In experiments on undoped Ta2O5 (phase not stated), the band gap is 3.9 eV. At the HLE17 level, Pd at the Ta position in orthorhombic tantalum pentoxide (Cmmm, orthorhombic) (1 of 8 replaced) (remark: doubtful) shows a calculated maximum gap around the Fermi energy of 0.469 eV.
At the PBEsol level, rhombohedral Pb2ScLiO6 (R3, rhombohedral) shows a calculated maximum gap around the Fermi energy of 1.783 eV and a calculated occupied-unoccupied gap of 1.195 eV.
At the MS0 level, monoclinic RbFr5H2Cl4 (Cm, monoclinic) (middle pair) shows a calculated maximum gap around the Fermi energy of 3.410 eV and a calculated occupied-unoccupied gap of 3.410 eV.
At the HSE06 level, vanadium at the Hf position in cubic Hf3La2O9 (I23, cubic) (1 of 6 replaced) (remark: doubtful) shows a calculated maximum gap around the Fermi energy of 2.845 eV.
At the PBEsol level, monoclinic In13ZnP10As4 (C2, monoclinic) shows a calculated maximum gap around the Fermi energy of 0.268 eV and a calculated occupied-unoccupied gap of 0.000 eV.
According to DD-RSH-CAM, Sb at the Mg position in tetragonal WZn2MgN4 (I-42m, tetragonal) (1 of 5 replaced) (remark: doubtful) has a calculated maximum gap around the Fermi energy of 1.359 eV.
When Si0.4Ge0.6 (alloy, amorphous) is measured, the optical gap is 1.53 eV (film, hydrogenated (about 10 at.% H), E04 gap (absorption 10^4 cm-1), photothermal deflection spectroscopy). According to PBE0, a neutral native Ge interstitial in monoclinic Ge3Si2 (C2/c, monoclinic) (cell size N_atoms = 50) has a calculated maximum gap around the Fermi energy of 0.861 eV.
At the HSE06 level, orthorhombic NiBaO2 (Cmcm, orthorhombic) shows a calculated maximum gap around the Fermi energy of 2.827 eV and a calculated occupied-unoccupied gap of 2.827 eV.
Measurements on undoped RuGe (B20 cubic, P213) find a band gap of 0.15 eV (ceramic, electrical resistivity). At the HSE06 level, Li at the Ru position in FeSi-type RuGe (25% Li doping) shows a calculated maximum gap around the Fermi energy of 0.426 eV and a calculated occupied-unoccupied gap of 0.000 eV.
According to LDA, P at the Se position in tetragonal Zn2MgSSe2 (I-4m2, tetragonal) (1 of 10 replaced) has a calculated maximum gap around the Fermi energy of 1.241 eV and a calculated occupied-unoccupied gap of 0.135 eV.
According to HSE06, neutral Ba on the Sr site (site 2 of 2) in orthorhombic Sr3BaS4 (Cmmm, orthorhombic) (cell size N_atoms = 48) has a calculated maximum gap around the Fermi energy of 3.281 eV and a calculated occupied-unoccupied gap of 3.281 eV.
At the HSE06 level, a neutral missing Sb atom (site 2 of 2) in orthorhombic Al5P2Sb3 (Imm2, orthorhombic) (cell size N_atoms = 30) (remark: doubtful: the run may have ended in a false, metastable or unconverged electronic or spin state) shows a calculated maximum gap around the Fermi energy of 0.631 eV, a calculated occupied-unoccupied gap of 0.000 eV, a net magnetic moment of the simulation cell (spin only) of 0.500 μ_B and a largest local spin magnetic moment μ_spin of 0.088 μ_B.
At the rev-vdW-DF2 level, a neutral Ti vacancy (site 2 of 2) in Ti2SnPtS8 (P3m1) (36-atom cell) shows a calculated maximum gap around the Fermi energy of 0.204 eV and a calculated occupied-unoccupied gap of 0.204 eV.
In experiments on MgO2 (Pa-3), the optical gap is 4.41 eV (nanostructure, UV-Vis absorption). At the HSE06 level, pyrite-type magnesium peroxide shows a calculated maximum gap around the Fermi energy of 6.518 eV and a calculated occupied-unoccupied gap of 6.518 eV.
According to DD-RSH-CAM, ScBi3S6 (R-3) has a calculated maximum gap around the Fermi energy of 2.623 eV and a calculated occupied-unoccupied gap of 2.623 eV.
Experiment gives undoped AgAlO2 (orthorhombic β, Pna21) a band gap of 2.95 eV. According to WC, Ni at the Al position in orthorhombic silver aluminate (1 of 8 replaced) has a calculated maximum gap around the Fermi energy of 0.421 eV and a calculated occupied-unoccupied gap of 0.421 eV.